Calculated properties

vdW-DF predicts that GeSiO4 [C2] has a V/N of 15.4 Å3/atom. GFN1-xTB (tight binding) predicts that boron nitride [Fmm2] (at 2 GPa) has a V/N of 8.4 Å3/atom. In the lab, BN (F-43m) at ambient pressure shows a volume of 5.91 Å³/atom (diffraction). PET-OMat-S (machine-learned potential) gives LaYAl2O6 [I-42m] (-3% biaxial strain in the (001) plane) a V/N of 10.4 Å3/atom. GFN1-xTB (tight binding) predicts that Al8As7P [Pmm2] has a V/N of 21.6 Å3/atom.